Formula & Symmetry & Method & Volume [Å³ per atom] & measured \\
\hline
CrBeTlTe$_{3}$ & P2$_{1}$/m, No. 11 & r2SCAN+rVV10 & 27.5 & - \\
AgRhMg$_{6}$ & I4/mmm, No. 139 & r2SCAN & 19.1 & - \\
RhBa$_{5}$ & Pmma, No. 51 & r2SCAN & 50.9 & - \\
CuNi$_{2}$CoN & P4/mmm, No. 123 & r2SCAN & 10.2 & - \\
Rb2SnS3 & P-1 & r2SCAN+rVV10 & 32.0 & - \\
Ga$_{3}$Ag$_{5}$Sr$_{2}$ & P$\bar{4}$m2, No. 115 & r2SCAN & 22.1 & - \\
MgPd7 & Fm-3m & r2SCAN & 15.0 & - \\
Au$_{2}$NiSc & I$\bar{4}$m2, No. 119 & r2SCAN & 16.0 & - \\
C$_{13}$H$_{11}$Cl$_{2}$N$_{3}$O$_{3}$ & P2$_{1}$, No. 4 & r2SCAN+rVV10 & 10.1 & - \\
AlY$_{2}$B$_{2}$ & Cmmm, No. 65 & r2SCAN & 16.5 & - \\
LaAgGa & Imm2 & r2SCAN & 23.6 & - \\
NiMgSi & Pnma, No. 62 & r2SCAN & 14.1 & - \\
Li$_{2}$FeCrP$_{2}$O$_{8}$ & P2$_{1}$/m, No. 11 & r2SCAN+U & 10.6 & - \\
C$_{6}$H$_{14}$N$_{4}$O$_{6}$ & P2$_{1}$/c, No. 14 & r2SCAN+rVV10 & 8.3 & volume 9.14 Å³/atom (300 K, diffraction) \\
NaVIO6 & P312 & r2SCAN & 12.8 & - \\
Co$_{3}$CrV$_{2}$ & Cmmm, No. 65 & r2SCAN & 11.9 & - \\